Calculated properties

Crystal & Symmetry & Case & expt. & Theory & Remark & Result \\
\hline
SnPtSe₄ & P2₁/m & nanosheet, 2-layer slab & - & DFT-LDA & - & theoretical band gap 0.75 eV \\
RhCo & P-6m2 & (11-20) surface, 9.2 Å film & - & DFT (PBEsol) & - & net magnetic moment 1.30 μB/atom \\
GeSi₅ & Imm2 & - & - & PET-OMAD-S (machine-learned potential) & - & formation energy 0.00 eV/atom \\
MnFePdNi5 & Amm2 & - & - & DFT (PBE) & - & theoretical band gap 0.00 eV \\
MgSiO3 & C2/m & - & MgSiO3 (Pbca): volume 10.42 Å³/atom (diffraction) & MACE-MPA-0 (machine-learned potential) & - & volume 9.4 Å³/atom \\
CdHg5S5Se & P3m1 & Bi substituting for S (site 2 of 5), 6.67% Bi & - & DFT (PBEsol) & - & lattice constant a 4.207 Å; lattice constant c 20.75 Å; mean distance from the doped site to its 4 nearest neighbours 2.816 Å; change in volume per atom 2.029 % \\
WSiC₂ & P6₃mc & neutral Siᵢ defect, supercell size: 32 atoms, reference: pure elements & - & DFT (PBEsol) & - & formation energy 1.02 eV \\
B₃N₂As(1 0 0) slab & Imm2 & thickness t = 5.7 Å & - & DFT-LDA & - & electron affinity 3.48 eV \\
4H-SnS₂ & - & nanosheet, 3-layer slab & SnS2 (P-3m1): electron affinity 4.24 eV & HSE06@PBE & - & electron affinity 5.10 eV \\
Ge₃Si(1 1 0) slab & C2/m & film thickness: 7.6 Å, termination: H & - & DFT (PBEsol) & - & theoretical band gap 1.56 eV \\
HfTiGe2Si2 & F222 & (110) surface, 6.5 Å film & - & DFT (PBEsol) & - & work function 4.64 eV \\
TiMoS₄ & Cm & nanosheet, 2-layer slab & - & PBE+D3(BJ) & - & work function 6.16 eV \\
BaFe₂S₄(1 0 0) slab & I4/m & thickness t = 3.6 Å & - & r2SCAN+rVV10 & doubtful & density of states within about 0.2 eV of the Fermi level 1.343 states/eV per atom \\
FeNiSi₂(0 0 1) slab & P2₁ & thickness t = 8.9 Å & - & DFT (PBE) & doubtful & surface energy 2.60 J/m2 \\
HfZrC2 & R-3m & neutral Hf-on-Zr antisite, 28-atom cell, from the pure elements & - & DFT (PBE) & - & formation energy -0.17 eV \\
CdInAlO₄ & R3m & Pb_Al defect, on 1 of 4 sublattice sites & - & MACE-MPA-0+D3(BJ) (machine-learned potential) & - & substitution energy 5.53 eV \\